Computed values

Formula & Space group & System & Functional & Remark & Volume [Å³/atom] & experimental value \\
\hline
HfTa2C3 & C2/m & - & PBE & - & 11.6 & - \\
hexagonal perovskite RbNiCl$_{3}$ & - & -3% biaxial strain in the (0001) plane & PBE & - & 24.8 & unstrained RbNiCl3 (P63/mmc): volume = 24.74 Å³/atom (diffraction) \\
Mo$_{2}$S$_{3}$Se & P3m1 & - & PET-OMAD-S+D3(BJ) (machine-learned potential) & - & 16.9 & - \\
Ta5SiC6 & P31m & - & LDA & - & 12.2 & - \\
B19 WIr & Pmma & - & PBE & - & 15.2 & volume = 14.78 Å³/atom (diffraction) \\
Al4P3As & Amm2 & -2.4% biaxial strain in the (001) plane & LDA & - & 20.2 & - \\
Ti$_{2}$Nb$_{2}$VN$_{5}$ & I4mm & - & PET-OMat-S (machine-learned potential) & - & 10.1 & - \\
Y$_{3}$GaN$_{4}$ & P3m1 & at 8 GPa & PET-MAD-S 1.6 (machine-learned potential) & doubtful & 15.0 & - \\
Rb$_{2}$LiTe$_{3}$ & Cmcm & - & PBEsol & - & 41.1 & - \\
Cd2Mn2SeTe3 & P3m1 & +0.5% uniaxial strain along [1-100] & PET-OMat-S (machine-learned potential) & - & 25.6 & - \\
In$_{3}$AlP$_{4}$ & Pmm2 & - & PBEsol & - & 24.0 & - \\
CdTiH$_{3}$F$_{3}$ & Pmmm & +2.4% uniaxial strain along [010] & SevenNet-0 (machine-learned potential) & - & 18.4 & - \\
Al$_{3}$Ge$_{2}$ & P4/mbm & - & PET-OMat-S (machine-learned potential) & - & 18.2 & - \\
Co$_{2}$AgSn & Fm-3m & - & LAK & not the ground state; doubtful: the cell isn't fully relaxed & 17.0 & - \\
Mn$_{4}$Se$_{3}$Te & Pmm2 & -1.2% uniaxial strain along [100] & MACE-MPA-0 (machine-learned potential) & - & 20.9 & - \\
ScAlN2 & C2/m & - & PET-OMat-S+D3(BJ) (machine-learned potential) & - & 11.5 & - \\
GaInN$_{2}$ & R-3m & - & PET-MAD-S 1.6 (machine-learned potential) & - & 11.0 & - \\
PdNi3 & Pmmm & - & PBEsol & - & 11.5 & - \\
Ba$_{2}$AgAuBi$_{2}$ & P-6m2 & -1% uniaxial strain along [0001] & LDA & - & 30.5 & - \\
SiGe & Pmma & +2.4% uniaxial strain along [001] & PBE & - & 22.2 & - \\
IrPd$_{2}$NiGe$_{2}$ & P-4m2 & +2.4% uniaxial strain along [100] & r²SCAN & - & 14.7 & - \\
Ge2N2O & Cmc21 & - & PBE & - & 14.4 & volume = 13.68 Å³/atom (diffraction) \\
Y$_{2}$Sc$_{3}$N$_{5}$ & C2/m & - & PET-OMat-S (machine-learned potential) & - & 12.9 & - \\
cubic YH$_{3}$ & - & +1.2% biaxial strain in the (001) plane & PBEsol & - & 8.3 & unstrained YH3 (P-3c1): volume = 9.57 Å³/atom (diffraction) \\
YScNi$_{2}$Ga$_{10}$ & Pmmm & - & LDA & - & 15.8 & - \\
TaNbWC3 & P3m1 & -1% biaxial strain in the (0001) plane & PET-OMat-S (machine-learned potential) & - & 10.9 & - \\
BaSrZr$_{2}$O$_{6}$ & P4/mmm & -0.8% biaxial strain in the (110) plane & rigid-ion Morse (force field) & - & 14.4 & - \\
TaNbO$_{5}$ & Pmc2$_{1}$ & -4.5% uniaxial strain along [100] & SevenNet-0 (machine-learned potential) & - & 12.7 & - \\
Sn$_{3}$Ge & P-4m2 & -2.4% biaxial strain in the (001) plane & GFN1-xTB (tight binding) & - & 30.5 & - \\
Cs$_{2}$GeCl$_{3}$I$_{3}$ & R3m & +0.75% uniaxial strain along [0001] & PBEsol & - & 36.8 & - \\
ScGaO$_{3}$ & C2/m & -1% uniaxial strain along [100] & PET-OMat-S+D3(BJ) (machine-learned potential) & - & 11.9 & - \\
In2Ga2P3As & Pm & - & r²SCAN & - & 23.6 & - \\